First-principles data

When InAuAs2 [P2/m] is calculated with HSE, the volume is 22.6 Å³/atom. When Ge2Si [No. 44] is calculated with r²SCAN, the volume is 21.8 Å³/atom. We ran MS-B86bl on Ba2H6Ru [No. 225] and found that its volume is 14.6 Å³/atom. When Ir2PdGa3 [P4/mmm] is calculated with r2SCAN+SOC, the volume is 14.1 Å³/atom. We ran HSE on CrNa2S4Ti [No. 10] and found that its volume is 18.4 Å³/atom. We ran SCAN+rVV10 on GaSiTi [No. 63] and found that its volume is 14.8 Å³/atom. When Ni2Ga2Si [P-3m1] is calculated with PET-OMat-S (machine-learned potential), the volume is 13.5 Å³/atom. We ran PBEsol+U on HfN2OZr [No. 107] and found that its volume is 17.3 Å³/atom. We ran GGA-PBEsol on nickel monoaluminide [No. 59] and found that its volume is 12.2 Å³/atom. As measured, NiAl (Pm-3m) has a volume of 11.96 Å³/atom (diffraction). We ran rev-vdW-DF2 on In4Sn [No. 12] (+1.5% isotropic strain within the (001) plane) and found that its volume is 27.5 Å³/atom. We ran WC on ScAl2N3 [I-4m2] (at 10 GPa) and found that its volume is 11.2 Å³/atom. When TiNiGa [P-62m] (-0.5% biaxial strain in the (10-10) plane) is calculated with r²SCAN, the volume is 13.5 Å³/atom. Experiment gives unstrained TiNiGa (P-62m) a volume of 14.08 Å³/atom (diffraction). We ran PET-MAD-S 1.6 (machine-learned potential) on TaWRu4Ag2 [C2/m] and found that its volume is 14.9 Å³/atom. We ran LAK on CsRbSr2P2 [P4mm] and found that its volume is 38.4 Å³/atom. When silver indium selenide [No. 166] is calculated with GGA-PBEsol, the volume is 21.7 Å³/atom. As measured, AgInSe2 (I-42d) has a volume of 27.00 Å³/atom (diffraction). We ran GGA-PBEsol on As3B2Ga [No. 156] and found that its volume is 16.3 Å³/atom. We ran MACE-MPA-0 (machine-learned potential) on germanium disulfide [No. 122] (+1.2% isotropic strain within the (110) plane) and found that its volume is 25.6 Å³/atom. In experiments on unstrained GeS2 (I-42d), the volume is 22.88 Å³/atom (diffraction). When CsF5K2Rb2 [No. 12] is calculated with r²SCAN, the volume is 21.9 Å³/atom. We ran r²SCAN on CGePbSn [No. 115] and found that its volume is 23.2 Å³/atom. When GaSnSb [P-3m1] (+3% uniaxial strain along [1-100]) is calculated with DFT-LDA, the volume is 30.2 Å³/atom. When O6SbScSr2 [No. 87] (-0.8% isotropic strain within the (110) plane) is calculated with r2SCAN+rVV10, the volume is 12.8 Å³/atom. When AgNiPdSn2 [No. 156] is calculated with SevenNet-0 (machine-learned potential), the volume is 19.0 Å³/atom. When Pt2S2SiSn [No. 4] is calculated with r²SCAN, the volume is 18.0 Å³/atom. When HgMg3S2Te2 [No. 8] is calculated with PET-OMat-S (machine-learned potential), the volume is 29.0 Å³/atom.